Simulation summary

| Crystal | Space group | Case | Theory | Remark | Result | measured |
|---|---|---|---|---|---|---|
| In3GaTe4 | P3m1, #156 | (0001) in-plane biaxial strain of -2% | r²SCAN+D3(BJ) | - | cell volume per atom 33.6 Å3/atom | - |
| Cu3PSb | P3m1, #156 | at 2 GPa | PBE | - | mean density of states in a window of roughly ±0.2 eV centred on EF 0.546 states/eV per atom | - |
| BaSi | Cmcm, #63 | - | PBEsol | - | mean density of states in a window of roughly ±0.2 eV centred on EF 0.362 states/eV per atom | - |
| TiWRuAl2 | I4mm, #107 | +2% [100] uniaxial strain, lateral dimensions fixed | r2SCAN | - | average nearest-neighbor distance 2.650 Å; minimum first-shell distance around W 2.685 Å; longest W bond length in the first coordination shell 3.197 Å | - |
| Ga4P | P-43m, #215 | - | r²SCAN+rVV10 | - | mean density of states in a window of roughly ±0.2 eV centred on EF 0.342 states/eV per atom | - |
| NaYF4 | R-3m, #166 | uniaxial strain ∥ [0001]: +1% | PBE | without LO-TO splitting | highest-frequency Γ mode without LO–TO splitting 433 cm⁻¹ | - |
| Cs2ZrI6 | Fm-3m | - | PBEsol | - | unit-cell parameter a 11.53 Å; theoretical density 4.847 g cm⁻³; average nearest-neighbor distance 3.119 Å | a = 11.613 Å (K2PtCl6 type) |
| Pb2ZrTiO6 | P4mm | -3.6% biaxial strain in the (100) plane | PBEsol | - | harmonic mean of the directional hole effective masses 0.465 m_0; ΔE vs. the undeformed cell 27.89 meV per atom; average in-plane stress (tensile positive) -10.22 GPa | - |
| BaNi2As2 | I4/mmm, #139 | lattice fixed to that of BaMo2As2 | r2SCAN | - | mean density of states in a window of roughly ±0.2 eV centred on EF 0.912 states/eV per atom | - |
| PtCu3 | C2/m, #12 | - | r2SCAN | - | mean density of states in a window of roughly ±0.2 eV centred on EF 0.337 states/eV per atom; ⟨vF⟩ 7.187 10⁵ m/s | - |
| Rb4Au7Sn2 | R-3m, #166 | (11-20) in-plane biaxial strain of +2.25% | WC | - | mean density of states in a window of roughly ±0.4 eV centred on EF 0.228 states/eV per atom; ΔE vs. the undeformed cell 3.562 meV per atom; average in-plane stress (tensile positive) 0.908 GPa | - |
| Cd6SSe3Te2 | P3m1, #156 | - | r2SCAN | - | cell volume per atom 30.3 Å3/atom | - |
| PbSiCSn | P3m1, #156 | - | PBEsol | - | mean density of states in a window of roughly ±0.2 eV centred on EF 0.313 states/eV per atom; ⟨vF⟩ 7.713 10⁵ m/s | - |
| Sc2CaHfO6 | R-3, #148 | at 3 GPa | rSCAN | - | calculated smallest direct gap 5.085 eV | - |
| Pb2HfSnO6 | Pmm2 | - | PBE | - | cell volume per atom 14.6 Å3/atom | - |
| Fe6ZnGa | P2/m | - | PBE | - | calculated band gap 0.00 eV | - |
| NaLaHfTiO6 | F-43m, #216 | - | LAK | - | conduction-band effective mass 0.71 m_0 | - |
| Rh2O3 | R-3c | +0.8% biaxial strain in the (0001) plane | r2SCAN | - | cell volume per atom 10.6 Å3/atom | - |
| ZrTiO4 | I4_1/amd, #141 | (100) in-plane biaxial strain of +1% | PBE | - | conduction-band effective mass 1.26 m_0 | - |
| LiNO3 | R-3c, #167 | uniaxial strain ∥ [11-20]: -0.5% | PBEsol+D3(BJ) | - | ΔE vs. the undeformed cell 0.079 meV per atom; stress along the uniaxial loading direction (positive for tension) -0.556 GPa | - |
| PbSiGe2 | P-4m2, #115 | - | r²SCAN+SOC | doubtful: it includes the strain energy of another functional's geometry | formation energy from the elements 0.23 eV/atom | - |
| Ge8SSe7 | Cm, #8 | uniaxial strain ∥ [010]: -0.75% | rev-vdW-DF2 | - | longest Se bond length in the first coordination shell 2.617 Å; average transverse strain 0.326 % | - |
| Ni5Ge3 | C2/c, #15 | (100) in-plane biaxial strain of -1% | optB86b-vdW | - | mean density of states in a window of roughly ±0.4 eV centred on EF 0.520 states/eV per atom | - |
| 413 MAX phase Ti4AlN3 | - | (0001) in-plane biaxial strain of -1% | PET-MAD-S 1.6 (machine-learned potential) | - | cell volume per atom 11.1 Å3/atom | unstrained Ti4AlN3 (P63/mmc): volume = 11.33 Å³/atom (diffraction) |
| hexagonal CrSi2 | - | uniaxial strain ∥ [0001]: +3% | PBEsol | - | unit-cell parameter a 4.340 Å; length of lattice vector c 6.505 Å; theoretical density 5.079 g cm⁻³; average nearest-neighbor distance 2.500 Å; minimum first-shell distance around Cr 2.504 Å; longest Cr bond length in the first coordination shell 2.509 Å | unstrained CrSi2 (C40, P6222): density = 4910 kg/m³; unstrained CrSi2 (γ hP9, P6222): a = 4.42 Å |
| Mg7V | I4/mmm, #139 | (110) in-plane biaxial strain of -2.4% | PET-OMat-S (machine-learned potential) | doubtful | cell volume per atom 21.1 Å3/atom | - |
| Ge3HfO8 | Immm, #71 | uniaxial strain ∥ [010]: +1.5% | GLLB-SC | - | calculated smallest direct gap 3.484 eV | - |
| HfTi2TaSi4 | Pmmm, #47 | at 16 GPa | LDA | - | mean density of states in a window of roughly ±0.2 eV centred on EF 0.481 states/eV per atom | - |
| high tridymite (SiO2) | - | uniaxial strain ∥ [0001]: +1.6% | non-SCC DFTB (tight binding) | - | cell volume per atom 16.3 Å3/atom | unstrained SiO2 (P63/mmc): volume = 15.23 Å³/atom (diffraction) |
| K3LuI6 | Fm-3m | - | PBE | - | theoretical density 3.475 g cm⁻³; average nearest-neighbor distance 3.303 Å; unit-cell parameter a 12.63 Å; ⟨d⟩ from the Lu site to its 6 NNs 2.964 Å | - |
| Ga4Al2N5Sb | Pm, #6 | - | RPBE+D3 | doubtful | mean density of states in a window of roughly ±0.4 eV centred on EF 0.104 states/eV per atom | - |
| W2Mo2Se5Te3 | P3m1, #156 | [11-20]–[1-100] shear strain: +1.2% | HSE06@PBE | - | calculated band gap 0.73 eV | - |